{"formula": "Ga2TeS", "sg": "P63mc", "case": "+2.4% biaxial strain in the (0001) plane", "xc": "r2SCAN+D3(BJ)", "cell volume per atom [Å³ per atom]": 27}
{"formula": "TiNi5", "sg": "Cmmm", "xc": "HSE06", "lowest zone-center optical phonon frequency (negative if imaginary) [cm^-1]": 175.2}
{"formula": "MgAl2Te4", "sg": "R-3m", "xc": "PET-MAD-S 1.6+D3(BJ) (machine-learned potential)", "cell volume per atom [Å³ per atom]": 31}
{"formula": "VRu", "sg": "Cmmm", "xc": "SevenNet-l3i5 (machine-learned potential)", "remark": "doubtful", "cell volume per atom [Å³ per atom]": 14, "experiment": "VRu (Pm-3m): volume = 13.50 Å³/atom (diffraction)"}